{"compound": "3C-silicon carbide", "system": "uniaxial [110] strain of +3%, laterally clamped", "method": "SevenNet-l3i5 (machine-learned potential)", "remark": "without LO-TO splitting", "highest Γ-point phonon frequency [cm-1]": 680, "measured": "unstrained SiC (3C (zinc blende), F-43m): highest zone-centre phonon 797.5 cm⁻¹ (292 K, FTIR reflectance)"}
{"compound": "Mg₂Bi", "space_group": "No. 225", "method": "MACE-MPA-0 (machine-learned potential)", "remark": "without LO-TO splitting", "highest Γ-point phonon frequency [cm-1]": 152}
{"compound": "SrCaZr2O6", "space_group": "Imm2", "system": "at 15 GPa", "method": "LDA", "remark": "without LO-TO splitting", "highest Γ-point phonon frequency [cm-1]": 872}
{"compound": "Sn₂AsBr", "space_group": "No. 38", "method": "rVV10", "remark": "without LO-TO splitting", "highest Γ-point phonon frequency [cm-1]": 182}
{"compound": "Mn₂NF₂Cl", "space_group": "No. 47", "method": "SevenNet-0 (machine-learned potential)", "remark": "not the ground state; without LO-TO splitting", "highest Γ-point phonon frequency [cm-1]": 435}
{"compound": "Ti₂VCN₂", "space_group": "No. 44", "method": "PET-MAD-S 1.6 (machine-learned potential)", "remark": "without LO-TO splitting", "highest Γ-point phonon frequency [cm-1]": 643}
{"compound": "LaH₃O₃", "space_group": "No. 173", "method": "PBEsol", "remark": "without LO-TO splitting", "highest Γ-point phonon frequency [cm-1]": 3605, "measured": "LaH3O3 (hexagonal, P63/m): highest zone-centre phonon 3616 cm⁻¹ (powder, FT-IR)"}
{"compound": "In₃BN₄", "space_group": "No. 156", "method": "LDA", "remark": "without LO-TO splitting", "highest Γ-point phonon frequency [cm-1]": 1177}